First-principles data

PBE gives MgIn₂Sb (space group Cm) a calculated band gap of 0.0 eV. GW (G0W0 from PBE) predicts that Si3Ge5 (space group P-43m) has a calculated band gap of 0.8 eV. HSE06@PBE gives Sn₄S₅Se₃ (space group P3m1) a calculated band gap of 1.6 eV. When SnS1.25Se0.75 (alloy, P-3m1) is measured, the optical gap is 1.71 eV (300 K, piezoreflectance). PBE predicts that CuAl₅ (space group Cmmm) has a calculated band gap of 0.0 eV. RPBE gives the (100) surface of Sr2HfSnO6 (space group I4/m) (11.3 Å film) a calculated band gap of 2.9 eV. LDA predicts that Rh₃Al(0001) (space group P6₃/mmc) (6.5 Å film) has a calculated band gap of 0.0 eV. PBEsol predicts that the (110) surface of Pt2Mo-type VNi2 (space group Immm) (4.1 Å film) has a calculated band gap of 0.0 eV. PBE gives the (010) surface of IrCu3Al5 (space group Imm2) (19.5 Å film) a calculated band gap of 0.0 eV. AM05 predicts that ZrTiO₄ (space group C2/m) has a calculated band gap of 3.3 eV. Experimentally, ZrTiO4 (alloy, Pbcn) has a band gap of 3.65 eV (diffuse reflectance at room temperature). rVV10 predicts that Hg₃Bi₂S₂Cl₈ (space group C2/m) has a calculated band gap of 2.7 eV. Experimentally, it has an optical gap of 3.26 eV (at an unstated temperature, by optical measurement). PBE+D3(BJ) gives Cd6TeS3Se2 (space group Cm) a calculated band gap of 0.5 eV. LDA predicts that GaAl₂PAs₂(112̄0) (space group P3m1) (5.9 Å film) has a calculated band gap of 0.3 eV. PBE+D3(BJ) gives HfSn₂Se₆ (space group C2/m) a calculated band gap of 0.0 eV. PBEsol gives the (11-20) surface of NiCoO2 (space group R-3m) (7.0 Å film) a calculated band gap of 0.0 eV. HSE06@PBE gives orthorhombic ZnSiN₂(100) (10.5 Å film) a calculated band gap of 3.5 eV. optB88-vdW predicts that Mo₂SSe₃ (space group Cm) has a calculated band gap of 0.8 eV.